Crystal	Space group	System	Functional	Remark	Result	lab value
Zr3S3Se2Te	P3m1, #156	(0001) in-plane biaxial strain of -1.6%	r2SCAN+D3(BJ)	-	volume per atom 24.3 Å3/atom	-
TiSi4C5	I-4	+1.2% biaxial strain in the (001) plane	revTPSS	-	volume per atom 11.0 Å3/atom	-
Zn3AuAl2	R-3m, #166	in the unit cell of Mg2AuZn3	LAK	-	calculated band gap Eg 0.00 eV	-
ordered MgS0.25Se0.25Te0.5	P3m1, #156	-	PET-OMAD-S (machine-learned potential)	-	volume per atom 28.6 Å3/atom	-
Heusler FeCo2Si	-	uniaxial [001] strain of -3.6%	r2SCAN+SOC	-	net spin moment 1.49 μB per atom	unstrained FeCo2Si (L2_1, Fm-3m): saturation moment per atom 1.5 μB (5 K, bulk, prepared at 1000 C)
Hf4CuGeN2	P-6m2	-	MACE-MPA-0 (machine-learned potential)	-	K0 148 GPa	-
CaIn3Zn	I4mm	-	BEEF-vdW	-	ΔHf -0.20 eV atom⁻¹	-
CuI	C2/m, #12	-	r2SCAN+D3(BJ)	without LO-TO splitting	highest Γ-point phonon frequency 241 cm⁻¹	CuI (zinc blende (gamma), F-43m): highest zone-centre phonon 133.3 cm⁻¹ (single crystal, 10 K, first-order Raman scattering)
GeSi8C	R3m, #160	(10-10) in-plane biaxial strain of +1.5%	GFN1-xTB (tight binding)	-	volume per atom 20.3 Å3/atom	-
ReTiSeTe3	P3m1, #156	-	HISS	doubtful	maximum site-projected spin moment 0.064 Bohr magnetons	-
Bi2SnSe5	P1	-	TM	doubtful: it includes the strain energy of another functional's geometry	ΔHf -0.24 eV atom⁻¹	-
Ga2Rh3Ba	P6/mmm, #191	-	DFT-HSE06	-	calculated band gap Eg 0.00 eV	-
Co4Mn3Si	I4/mmm, #139	-	r2SCAN+rVV10	-	net spin moment 1.62 μB per atom	-
GdYIr3Ga	R3m	at 12 GPa	DFT-PBEsol	-	lowest optical phonon frequency at Γ (imaginary shown as negative) 56.44 cm⁻¹	-
ordered TaSi0.5Ge1.5	C2, #5	-	MACE-MPA-0 (machine-learned potential)	-	VRH shear modulus G 119.2 GPa; VRH Young's modulus 296.6 GPa; ν (Hill average) 0.244; speed of sound (longitudinal, polycrystalline) 5.747 km s⁻¹; speed of sound (shear waves, polycrystal) 3.345 km s⁻¹; Debye temperature (elastic) 440.4 K	-
Ga2HfMg	P4/mmm, #123	-	DFT-HSE06	-	calculated band gap Eg 0.00 eV	-
In4AsBi3	P-43m, #215	-	DFT-PBEsol	-	K0 39 GPa	-
ordered MgSiP1.5Sb0.5	C2, #5	-	GW (G₀W₀@LDA)	-	calculated band gap Eg 1.54 eV	-
Hg2Zn3S5	R3m	-	PBE0	-	elastic tensor component C33 129.9 GPa; elastic tensor component C44 22.70 GPa; ν (Hill average) 0.332; speed of sound (longitudinal, polycrystalline) 4.233 km s⁻¹; speed of sound (shear waves, polycrystal) 2.123 km s⁻¹; Debye temperature (elastic) 252.3 K	-
AlMo4TiC2	P-6m2, #187	-	MACE-MPA-0 (machine-learned potential)	without LO-TO splitting	highest Γ-point phonon frequency 432 cm⁻¹	-
Ni2Co2PdPt	Imm2, #44	-	r2SCAN+rVV10	-	volume per atom 12.1 Å3/atom	-
Lu2SrO4	Cmcm, #63	-	DFT-HSE06	-	calculated smallest direct gap 4.814 eV	-
NaYSSe	R3m	-	DFT-PBEsol	-	static dielectric constant ε0 13.7	-
FeSi2	P4/mmm, #123	-	vdW-DF3-opt1	-	lowest optical phonon frequency at Γ (imaginary shown as negative) 224.2 cm⁻¹	-
SnAg4	I4/m, #87	-	DFT-PBEsol	-	D(E) averaged from about 0.4 eV below to about 0.4 eV above EF 0.277 states/eV per atom; VRH shear modulus G 26.77 GPa; VRH Young's modulus 74.03 GPa; elastic tensor component C11 135.2 GPa; elastic tensor component C12 90.85 GPa; elastic tensor component C13 91.98 GPa	-
MgCsN3O6	R3, #146	-	DFT-r2SCAN	-	theoretical density 3.283 g cm⁻³; mean nearest-neighbor separation 1.495 angstrom; unit-cell parameter a 7.572 angstrom; c lattice constant 9.023 angstrom; ⟨d⟩ from the Mg site to its 9 NNs 2.473 angstrom	-
Mo2C	P-3m1, #164	in the unit cell of Ta2C	DFT-PBEsol	-	ρ(300 K) 17.3 μΩ cm	unstrained Mo2C (phase not stated): resistivity 71 μΩ cm
hexagonal WC	P-6m2, #187	uniaxial [0001] strain of +1.6%	DFT-PBEsol	without LO-TO splitting	highest Γ-point phonon frequency 606 cm⁻¹	-
SnAlMo10	C2/m, #12	-	PET-MAD-S 1.6 (machine-learned potential)	-	speed of sound (shear waves, polycrystal) 2.739 km s⁻¹; Debye temperature (elastic) 363.5 K	-
AlNiCrTi	F-43m, #216	uniaxial [001] strain of -1.2%	AM05	-	D(E) averaged from about 0.2 eV below to about 0.2 eV above EF 1.465 states/eV per atom; mean magnitude of the group velocity on the Fermi surface 1.245 10⁵ m/s; spin polarisation of the electronic states near the Fermi level -77.48 %; maximum site-projected spin moment 1.003 Bohr magnetons; elastic strain energy 0.645 meV per atom; tension-positive uniaxial stress -1.419 GPa	-
Zn2Ni2CoFe3N2	Fmmm, #69	-	DFT-HSE06	-	D(E) averaged from about 0.4 eV below to about 0.4 eV above EF 0.192 states/eV per atom; spin polarisation of the electronic states near the Fermi level -33.59 %; maximum site-projected spin moment 2.923 Bohr magnetons	-
ZnTe	P42/mnm	-	DFT-HSE06	-	calculated band gap Eg 2.33 eV	ZnTe (F-43m): band gap 2.39 eV (2 K)